DFT results

Compound  Space group  Theory  Volume [Å³/atom]  experimental value
AgYTe2  P-42_1m, No. 113  PBE  30.0  -
Th2AsO3  I4/mmm, No. 139  r2SCAN  17.6  -
ScGa2Al3  P4/mmm, No. 123  r2SCAN  16.9  -
Li3Ti2O5  C2/m, No. 12  PBEsol  8.5  -
NaAlO2  Fd-3m  r2SCAN  15.7  -
NaBCl4  I-42m, No. 121  r2SCAN  23.4  -
CsCl-type OsSi  -  r2SCAN  12.7  OsSi (P213): volume = 13.22 Å³/atom (diffraction)
ZnSnS2  Pnma, No. 62  r2SCAN  23.4  -
Ti(SCN)2Cl2  P-1, No. 2  r2SCAN+D4  20.3  -
KHgP  P6_3/mmc, No. 194  r2SCAN+rVV10  26.9  -
V2BeBP  P-6m2  r2SCAN  10.4  -
Ba2PdPtH6  I4/mmm, No. 139  HSE06  13.8  -
Mg3O2(OH)2  P-3m1, No. 164  r2SCAN+rVV10  8.4  -
HfBeB  P6_3/mmc, No. 194  r2SCAN  11.2  -
YNiBC  P4/nmm, No. 129  r2SCAN  12.0  -
Mg2SnAs2  P-3m1  HSE06  23.7  -
CaTc2P2  I4/mmm  r2SCAN  16.6  -
BaSbSe2I  P2_12_12_1, No. 19  r2SCAN+rVV10  34.2  -
LaAu2Si2  I4/mmm, No. 139  r2SCAN  19.6  volume = 19.15 Å³/atom (diffraction)
Sr4InGe3  Pmm2, No. 25  r2SCAN  30.7  -
RbHgAuSe2  Cmme, No. 67  r2SCAN+rVV10  29.1  -
Li2NiF4  I4/mmm, No. 139  r2SCAN+U  9.7  -
Rb2LiFeF6  Fm-3m  r2SCAN+U  13.8  Rb2LiFeF6 (R-3m): volume = 14.37 Å³/atom (diffraction)
PbLaO2Cl  C2/m, No. 12  r2SCAN  20.3  -